Q: What does HSE06 give for BaZn2Al2 (P4/mmm)?
A: The volume is 22.6 Å³/atom.

In the lab, TiSe (Pnma) shows a volume of 17.56 Å³/atom (diffraction).
Q: What does MACE-MPA-0 (machine-learned potential) give for TiSe (Pnma)?
A: The volume is 17.6 Å³/atom.

Task: estimate the r2SCAN result for Co4N (Pm-3m) ((001) biaxial strain, ε = +2.4%) (remark: without LO-TO splitting).
Answer: highest zone-center phonon frequency 744 cm-1

Q: What does BEEF-vdW give for D022 TaAl3 (I4/mmm) (+2% biaxial strain in the (001) plane, other dimensions held) (remark: without LO-TO splitting)?
A: The highest zone-center phonon frequency is 323 cm-1.

Q: What does r2SCAN give for V2CuC (R3m)?
A: The resistivity from phonons at 300 K (in the basal plane) is 62.16 μΩ cm, the resistivity from phonons at 300 K (along c) is 63.20 μΩ cm, the electron-phonon coupling constant λ is 0.930 and the electrons' mean free path at 300 K is 1.575 nm.

Task: estimate the TPSS result for Al3Ga2PAs4 (Imm2) (pressurized to 2 GPa).
Answer: calculated band gap 1.41 eV

Task: estimate the HLE16 result for SrCa4S5 (C2/m).
Answer: hole mass (harmonic mean over directions) 0.703 m_e

Task: estimate the PET-MAD-S 1.6 (machine-learned potential) result for InAlN2 (P3m1) ([1-100] axis strained uniaxially by -0.8%).
Answer: mean lattice thermal conductivity at 300 K 96.08 W/(m K), lattice thermal conductivity across the c axis at 300 K 105.9 W/(m K), lattice thermal conductivity along the c axis at 300 K 76.42 W/(m K) and mean lattice thermal conductivity at 300 K with a single isotope of each element 97.29 W/(m K)

Task: estimate the PBEsol result for CdTiO3 (R3c) (at the lattice parameters of MgTiO3).
Answer: lowest optical phonon at the zone centre (negative if imaginary) 97.11 cm⁻¹, mean electronic relative permittivity 6.617, long-wavelength refractive index (mean over directions) 2.572 and birefringence (extraordinary less ordinary index) -0.023

Q: What does HSE12s give for GeSi8C (R3m)?
A: The density of states within about 0.2 eV of the Fermi level is 0.022 states/eV per atom.

Q: What does PBEsol give for Zn3Al (R-3m) (at the lattice parameters of Au3Al)?
A: The calculated band gap is 0.00 eV.

Q: What does PET-OMat-S (machine-learned potential) give for TaNbFe (Imma) (remark: without LO-TO splitting)?
A: The highest zone-center phonon frequency is 347 cm-1.

Q: What does vdW-DF-cx give for In2Te (Cmcm)?
A: The volume is 30.7 Å³/atom.

Task: estimate the HSE06 result for BaCa2P2 (P-3m1) (+3% uniaxial strain along [11-20], other dimensions held).
Answer: calculated smallest direct gap 2.312 eV, energy relative to the unstrained cell 6.009 meV/atom and uniaxial stress, positive in tension 2.129 GPa

Task: estimate the r²SCAN+rVV10 result for AgZnVO4 (I-4) ((100) biaxial strain, ε = +1.6%).
Answer: energy relative to the unstrained cell 1.456 meV/atom and mean in-plane stress, positive in tension 0.985 GPa

Task: estimate the MACE-MPA-0+D3(BJ) (machine-learned potential) result for GaAlB2As4 (Amm2).
Answer: bulk modulus 81 GPa

Q: What does r2SCAN give for IrCu3Ag2 (P-3m1)?
A: The formation energy is 0.13 eV/atom.

Q: What does PBEsol give for D0a NbNi3 ((010) biaxial strain, ε = -1.6%) (remark: without LO-TO splitting)?
A: The highest zone-center phonon frequency is 289 cm-1.

Task: estimate the optB86b-vdW result for Pb6S2Te3Se (Amm2).
Answer: calculated band gap 0.20 eV

Task: estimate the PBEsol+D3(BJ) result for MgCd3Zn3Se7 (R3m).
Answer: mean electron effective mass 0.09 m_e

Q: What does r²SCAN+rVV10+SOC give for Rb2PbO3 (Cmc2_1) (at the lattice parameters of Cs2PbO3)?
A: The calculated smallest direct gap is 1.720 eV.

Q: What does PET-OMat-S (machine-learned potential) give for Cs2HfBr2I4 (C2/m)?
A: The volume is 45.8 Å³/atom.

Task: estimate the PBEsol result for Tl3BiSe4 (I4/mmm).
Answer: bulk modulus 48 GPa

Task: estimate the PET-MAD-S 1.6 (machine-learned potential) result for Ge4SnTe5 (R-3m).
Answer: volume 27.8 Å³/atom

Q: What does EAM (force field) give for Zr2CoNi (P21/m) (remark: doubtful: it relaxed to a cell whose proportions differ from the given one's by over 8%; without LO-TO splitting)?
A: The highest zone-center phonon frequency is 277 cm-1.

Task: estimate the MS-B86bl result for Ru3Al5 (Pmm2).
Answer: density of states within about 0.2 eV of the Fermi level 0.816 states/eV per atom

Task: estimate the PBEsol+SOC result for TaIr (P4/mmm) (+1.5% uniaxial strain along [100]).
Answer: density of states within about 0.2 eV of the Fermi level 0.769 states/eV per atom and mean Fermi velocity 5.979 10⁵ m/s

Task: estimate the GFN1-xTB (tight binding) result for In5PAs3Sb (Imm2).
Answer: volume 29.0 Å³/atom

Q: What does PBEsol give for Ti3Cu2 (I4/mmm) (pressurized to 8 GPa) (remark: without LO-TO splitting)?
A: The highest zone-center phonon frequency is 325 cm-1.

Q: What does r2SCAN give for Y4VP2Se (P2/m)?
A: The volume is 24.1 Å³/atom.

Q: What does PET-MAD-S 1.6 (machine-learned potential) give for rhombohedral perovskite LaAlO3 ((10-10) biaxial strain, ε = +1.6%)?
A: The energy relative to the unstrained cell is 6.226 meV/atom and the mean in-plane stress, positive in tension is 5.783 GPa.

Task: estimate the r2SCAN result for KNa5O2S (Cm).
Answer: volume 21.5 Å³/atom